Calculated properties

Compound	Symmetry	Case	measured	Functional	Remark	Result
wurtzite-stannite MgCu<sub>2</sub>SiSe<sub>4</sub>	-	-	a = 7.953, b = 6.797, c = 6.507 Å (single crystal, 293 K, single-crystal X-ray diffraction, on the paper's own axes), density 4.676 g/cm³ (orthorhombic, single crystal, calculated from X-ray cell)	r²SCAN	-	lattice constant a 7.949 Å; lattice constant b 6.783 Å; lattice constant c 6.514 Å; density 4.685 g/cm³; mean distance to the nearest neighbour 2.356 Å; shortest distance from Si to its first shell of neighbours 2.294 Å
LaMnNP	P4/nmm	+1.5% biaxial strain in the (001) plane	-	DFT-LDA	doubtful	volume 14.4 Å³/atom
Co2 Mo3 Ni1 Si3	#156	-	-	BEEF-vdW	-	formation energy 0.07 eV/atom
Al2 Ir1 Ni2 Pt1 Ti2	#115	-	-	r²SCAN	-	formation energy -0.85 eV/atom
Ti3NbCo2	P4/mmm	-	-	r²SCAN	-	elastic constant C33 205.4 GPa; elastic constant C44 69.48 GPa; Poisson's ratio (Hill average) 0.356; longitudinal speed of sound in a polycrystal 5.988 km/s; transverse speed of sound in a polycrystal 2.835 km/s; elastic Debye temperature 390.4 K
Mn1 N3 Sr3	#176	-0.5% biaxial strain in the (0001) plane	-	GGA-PBEsol	-	density of states within about 0.4 eV of the Fermi level 0.472 states/eV per atom; largest spin moment on one atom 0.991 μB; energy relative to the unstrained cell 0.341 meV/atom; mean in-plane stress, positive in tension -0.539 GPa
Ni1 O6 Sr2 Ta1	#225	-	-	GGA-PBEsol	-	elastic constant C44 92.63 GPa; largest spin moment on one atom 0.801 μB; Poisson's ratio (Hill average) 0.302; longitudinal speed of sound in a polycrystal 6.285 km/s; transverse speed of sound in a polycrystal 3.347 km/s; elastic Debye temperature 488.3 K
S4 Se2 Ta1 W2	#8	-	-	OFR2	-	density of states within about 0.2 eV of the Fermi level 0.351 states/eV per atom
Mn3Pt7	C2/m	-	-	r²SCAN	-	shortest distance from Pt to its first shell of neighbours 2.718 Å; longest distance from Pt to its first shell of neighbours 2.813 Å
Eu1 Ge2 Mg2	#139	-	-	PET-OMat-S (machine-learned potential)	-	bulk modulus 48 GPa
LaBiSc2O6	Pmn21	-	-	MACE-MPA-0 (machine-learned potential)	-	volume 13.6 Å³/atom
B2 caesium bromide	-	-	-	GGA-PBEsol	-	electron effective mass 0.29 m_e
B4 magnesium monosulfide	-	-	MgS (Fm-3m): formation enthalpy -347 kJ/mol (298 K)	optB86b-vdW	-	formation energy -1.59 eV/atom
In1 Ni12 Si3	#123	-	-	r²SCAN	-	formation energy -0.32 eV/atom
Nb1 Se4 Zr1	#10	-3% uniaxial strain along [001]	-	GFN1-xTB (tight binding)	doubtful: it relaxed to a cell whose proportions differ from the given one's by over 8%	density of states within about 0.2 eV of the Fermi level 1.209 states/eV per atom; energy relative to the unstrained cell 3.607 meV/atom; uniaxial stress, positive in tension -1.933 GPa
ordered Pb<sub>2</sub>Cu<sub>2</sub>Te<sub>0.5</sub>S<sub>0.5</sub>Se<sub>2</sub>	#2	-	-	MACE-MPA-0 (machine-learned potential)	-	shear modulus (Hill average) 14.34 GPa; Young's modulus (Hill average) 38.18 GPa; Poisson's ratio (Hill average) 0.331; longitudinal speed of sound in a polycrystal 2.740 km/s; transverse speed of sound in a polycrystal 1.378 km/s; elastic Debye temperature 158.5 K